Simulation summary

rhombohedral BiSbSTe2 in R3m, rhombohedral, free-standing 2D crystal, 1-layer by optB88-vdW → calculated band gap Eg 1.23 eV
tetragonal K5BaSrSb3 in I-4m2, tetragonal by HSE06@PBE → calculated band gap Eg 1.13 eV
mercury telluride, (110) thin film, approx. thickness 12 Å, S instead of the outermost Te by revTPSS (remark: doubtful: the gap is so narrow that the bands may be crossed or inverted) → calculated band gap Eg 0.14 eV
orthorhombic WTiO4 in Cmmm, orthorhombic, (1 0 0)-oriented surface, 13.3 Å slab by PBEsol → calculated band gap Eg 0.00 eV
trigonal Ti3CN2 in P-3m1, trigonal, (10-10)-oriented surface, 10.5 Å slab by PBE → calculated band gap Eg 0.00 eV
beta-silicon nitride, (0001)-oriented surface, 4.4 Å slab by PBE0@PBE → calculated band gap Eg 3.41 eV [observed: bulk Si3N4 (amorphous): band gap 5.0 eV (298 K)]
orthorhombic SrAg2 in Imma, orthorhombic, (1 1 0)-oriented surface, 10.1 Å slab by PBEsol → calculated band gap Eg 0.00 eV
monoclinic W2S3Se in Pm, monoclinic by HSE06@PBE → calculated band gap Eg 1.48 eV
TiPtSi2 in Pmn21, (100) surface, 8.0 Å film by PBE → calculated band gap Eg 0.00 eV
trigonal Zn2SeTe in P3m1, trigonal by WC → calculated band gap Eg 0.52 eV [observed: ZnSe0.5Te0.5 (alloy, F-43m): band gap 2.12 eV]
rock-salt scandium phosphide in Fm-3m, cubic, (0 0 1)-oriented surface, 10.5 Å slab by rSCAN → calculated band gap Eg 0.00 eV [observed: bulk ScP (Fm-3m): band gap 1.1 eV]
MgFeF4, (100) thin film, ~10 Å slab cut parallel to {110} of the tetragonal parent structure, with Br occupying the outermost F sites by revPBE → calculated band gap Eg 0.00 eV
In6TeSe3S2, sheet by PBE → calculated band gap Eg 1.41 eV
orthorhombic Ru2Pt in Immm, orthorhombic, (0 1 0)-oriented surface, 5.7 Å slab by BLYP → calculated band gap Eg 0.00 eV
Ga4Al4Sb7As in R3m by LDA (remark: doubtful: the gap is so narrow that the bands may be crossed or inverted) → calculated band gap Eg 0.11 eV
orthorhombic Ga5P2As3 in Imm2, orthorhombic by WC → calculated band gap Eg 1.00 eV [observed: GaAs0.6P0.4 (alloy, F-43m): band gap 1.91 eV (300 K)]
rutile GeO2 in P42/mnm, (100) surface, 8.9 Å film by HSE03 → calculated band gap Eg 3.78 eV [observed: bulk GeO2 (rutile, P42/mnm): band gap 4.68 eV]
2H-molybdenum ditelluride in P63/mmc, hexagonal, free-standing 2D crystal, 3 ML by LDA → calculated band gap Eg 0.85 eV [observed: MoTe2 (P63/mmc): optical gap 1.1 eV (monolayer, direct)]
rhombohedral scandium aluminate in R3c, rhombohedral by PBEsol0 → calculated band gap Eg 7.34 eV
orthorhombic HfMoO5 in Pmn21, orthorhombic, (1 0 0)-oriented surface, 7.7 Å slab by PBE0@PBE → calculated band gap Eg 4.53 eV
cubic Rb4Ca3CdCl12 in Im-3m, cubic by RPBE → calculated band gap Eg 4.89 eV
2H β-gallium selenide, free-standing 2D crystal, 3 ML by r2SCAN → calculated band gap Eg 1.74 eV [observed: GaSe (P63/mmc): band gap 3.5 eV (film, doped, 1 layer, 77 K, scanning tunnelling spectroscopy)]
PbGeCSi in R3m by PBE → calculated band gap Eg 0.00 eV
rhombohedral Li2IrReO6 in R-3, rhombohedral, (11-20)-oriented surface, 5.1 Å slab by HSE06@PBE → calculated band gap Eg 1.63 eV
nickel(II) telluride, (11-20) thin film, with a thickness of about 8 Å by PBEsol → calculated band gap Eg 0.00 eV
Cd2HfTiO6 in R3 by HSE06 → calculated band gap Eg 4.10 eV
rhombohedral Mg5S4Se in R3m, rhombohedral, (11-20)-oriented surface, 8.1 Å slab by HSE06 → calculated band gap Eg 4.05 eV
monoclinic Hf2ZrTi3NiAl2 in Pm, monoclinic by PBE → calculated band gap Eg 0.00 eV
CdI2-type MgBr2 in P-3m1, sheet, 1 layer by PBE → calculated band gap Eg 4.86 eV [observed: bulk MgBr2 (P-3m1): band gap 8.2 eV]
trigonal indium oxide in P3121, trigonal, (0001)-oriented surface, 7.4 Å slab by PBE → calculated band gap Eg 0.80 eV [observed: bulk In2O3 (cubic, Ia-3): band gap 2.8 eV]
monoclinic SbVSe4 in P2/m, monoclinic, free-standing 2D crystal, 1-layer by PBE+D3(BJ) → calculated band gap Eg 0.00 eV
monoclinic Zr2Si3Ge in C2, monoclinic by PBE → calculated band gap Eg 0.00 eV